We ran PBEsol on cadmium metastannate (CdSnO₃) (R32) (-0.8% biaxial strain in the (11-20) plane) (remark: doubtful) and found that its hole mass (harmonic mean over directions) is 1.604 m_e.
We ran PBE on MnLaGe₂ (I4₁/amd) and found that its volume is 21.0 Å³ per atom.
We ran PW91 on In₆P₃As₂Sb (P3m1) and found that its energy of formation is -0.20 eV per atom.
When BiSbSeTe2 (Cm) is calculated with PET-OMat-S+D3(BJ) (machine-learned potential), the lowest optical phonon at the zone centre (negative if imaginary) is 40.44 cm⁻¹.
We ran HSE06@PBE on a 2D form of gallium monoselenide (GaSe) (+1.5% uniaxial strain along a shortest lattice vector, other dimensions held) and found that its computed band gap is 2.59 eV.
We ran PBE on tungsten monophosphide (WP) (P6₃mc) (remark: doubtful) and found that its mean Fermi velocity is 4.391 10⁵ m/s.
We ran rev-vdW-DF2 on Ge₃SO₆ (P2₁/m) and found that its hole mass (harmonic mean over directions) is 2.117 m_e.
When Mg₂Pt (Fm3̄m) is calculated with rSCAN, the energy of formation is -0.65 eV per atom. In experiments on Mg2Pt (I4/mcm), the formation enthalpy is -196 kJ/mol (at 298 K, by solution calorimetry).
When CaMg2Bi2 (P-3m1) (+1% uniaxial strain along [1-100], other dimensions held) is calculated with PET-OMat-S (machine-learned potential), the lowest optical phonon at the zone centre (negative if imaginary) is 51.58 cm⁻¹.
We ran r2SCAN on vanadium(IV) oxide(R) and found that its volume is 9.7 Å³ per atom. In the lab, VO2 (P42/mnm) shows a volume of 9.77 Å³/atom (diffraction).
When AgFeS2O8 (C2/m) is calculated with PBE+U, the largest spin moment on one atom is 4.350 μB.
We ran GW (G₀W₀@PBE) on cubic lithium iodide (-1% biaxial strain in the (001) plane) and found that its computed band gap is 5.92 eV. Measurements on unstrained LiI (Fm-3m) find a band gap of 5.9 eV.
When LiNa₃S₄ (P3m1) (+2% biaxial strain in the (0001) plane) is calculated with PBEsol, the strain normal to the (0001) plane is -0.770 %.
We ran PBE+D3(BJ) on MoWS₄ (Pm) and found that its energy of formation is -0.79 eV per atom.
We ran EAM (force field) on Al (Fm-3m) and found that its shear modulus (Hill average) is 25.65 GPa, its Young's modulus (Hill average) is 69.07 GPa, its elastic constant C11 is 104.6 GPa, its elastic constant C12 is 59.97 GPa, its elastic constant C44 is 28.16 GPa and its Poisson's ratio (Hill average) is 0.346. As measured, it has a shear modulus of 27 GPa (291 K), a Young's modulus of 68.9 GPa (fcc, 298 K), a C11 of 106.8 GPa (fcc, 298 K), a C12 of 61 GPa (single crystal, 300 K), a C44 of 28.5 GPa (fcc) and a Poisson's ratio of 0.33 (>99.5% pure).
When MgCdTe2 (P3m1) is calculated with vdW-DF, the computed smallest direct gap is 1.266 eV.